Calculated properties

BeCdGeS3O (P1), -1% biaxial strain in the (010) plane
functional: HSE
computed band gap: 2.99 eV

B3 CaSe
functional: MACE-MPA-0 (machine-learned potential)
volume: 36.5 Å³/atom

CdHg3ZnS5 (R3m), at 2 GPa
functional: HSE
volume: 23.9 Å³/atom

MoReS₃Te (P3m1), 6 GPa
functional: r2SCAN+D3(BJ)
change in volume: -8.185 %

La4S2TeSeH4 (C2/m)
functional: HSE
hole mass (harmonic mean over directions): 0.649 m_e
shear modulus (Hill average): 52.29 GPa
Young's modulus (Hill average): 127.4 GPa
highest zone-centre vibration of the computed cell: 1085 cm⁻¹
energy of mixing from La2SSeH2 and La2STeH2 in the P-3m1 structure: 11.15 meV/atom
Poisson's ratio (Hill average): 0.218

Al₃CoTa₂ (R-3m), 5 GPa
functional: r²SCAN
resistivity from phonons at 300 K (in the basal plane): 39.78 μΩ cm
resistivity from phonons at 300 K (along c): 30.23 μΩ cm
electron-phonon coupling constant λ: 0.369
electrons' mean free path at 300 K: 4.106 nm

AsCd₂P₃Sn₂ (C2)
functional: PET-MAD-S 1.6 (machine-learned potential)
volume: 26.2 Å³/atom

4H-SiC (P63mc), at 5 GPa
functional: r²SCAN
volume: 10.1 Å³/atom
lab value: SiC (R3m) at ambient pressure: volume = 10.33 Å³/atom (diffraction)

BNi₂ (I4/mcm), under biaxial strain of +1% in the (001) plane
functional: PET-MAD-S 1.6 (machine-learned potential)
volume: 8.6 Å³/atom
lab value: unstrained BNi2 (I4/mcm): volume = 8.82 Å³/atom (diffraction)

HRhS2 (Pmn21), +1% biaxial strain in the (010) plane
functional: DD-RSH-CAM
computed band gap: 1.49 eV

MoO₈SiY₂ (I-4)
functional: CHGNet 0.3.0+D3(BJ) (machine-learned potential)
remark: doubtful: the cell is unstable against strain in DFT
shear modulus (Hill average): 38.79 GPa
Young's modulus (Hill average): 108.1 GPa
elastic constant C11: 247.2 GPa
elastic constant C12: 162.9 GPa
elastic constant C13: 117.6 GPa
elastic constant C33: 232.0 GPa

O₂Si (P2₁/c), under biaxial strain of -1.5% in the (100) plane
functional: r²SCAN
lattice constant a: 8.561 Å
lattice constant b: 4.925 Å
lattice constant c: 9.878 Å
density: 2.318 g/cm³
mean distance to the nearest neighbour: 1.610 Å
shortest distance from O to its first shell of neighbours: 1.609 Å
lab value: unstrained O2Si (γ-tridymite (orthorhombic)): density = 2.26 g/cm³ (293 K)

ClHNa₂O (P2₁/m)
functional: MACE-MPA-0 (machine-learned potential)
volume: 15.9 Å³/atom

NiPt₂Ru₃ (P4/mmm), under biaxial strain of -0.75% in the (100) plane
functional: HSE
lowest optical phonon at the zone centre (negative if imaginary): 94.08 cm⁻¹

C₃NTi₄V₄ (I4mm)
functional: BEEF-vdW
formation energy: -0.72 eV/atom

Be2ZnCdSe4 (Pc)
functional: r²SCAN
computed smallest direct gap: 2.738 eV

Br₃PSr₃ (Pm-3m)
functional: LDA
hole mass (harmonic mean over directions): 0.375 m_e

cubic perovskite BaO₃Zr, [110]–[001] shear strain: +4.5%
functional: GGA-PBEsol
lowest optical phonon at the zone centre (negative if imaginary): 67.35 cm⁻¹
mean electronic relative permittivity: 4.944
long-wavelength refractive index (mean over directions): 2.224
lab value: unstrained BaO3Zr (Pm-3m): electronic permittivity = 4

K3ClI2 (P-3m1)
functional: PBEsol+D3
formation energy: -1.99 eV/atom

half-Heusler MgPtSb (F-43m), under biaxial strain of -1% in the (110) plane
functional: HSE
volume: 20.4 Å³/atom

CsKBi2O5 (P1)
functional: GGA-PBEsol
remark: doubtful
hole mass (harmonic mean over directions): 1.343 m_e

In4AsP3 (Cm)
functional: PET-OMat-S (machine-learned potential)
formation energy: -0.22 eV/atom

Ir₃O₈Ti (R-3)
functional: r²SCAN
volume: 9.7 Å³/atom

TiV2Rh9 (P-3m1)
functional: rev-vdW-DF2
density of states within about 0.4 eV of the Fermi level: 0.718 states/eV per atom